Simulation summary

glaserite-type K3NaSe2O8 [P-3m1, no. 164] was studied in r²SCAN, where its theoretical density equals 3.204 g/cm³, its mean nearest-neighbour distance equals 1.914 Å, its lattice constant a equals 5.840 Å, its c lattice constant equals 7.479 Å and its average Se-site bond length (4 nearest neighbors) equals 1.647 Å. In experiments on it, a = 5.906, c = 7.552 Å (diffraction).
Within revTPSS, TiAl [Cmmm] (on the lattice of MoAl) (remark: doubtful) is found to have an average electron speed at the Fermi level of 3.555 10⁵ m/s.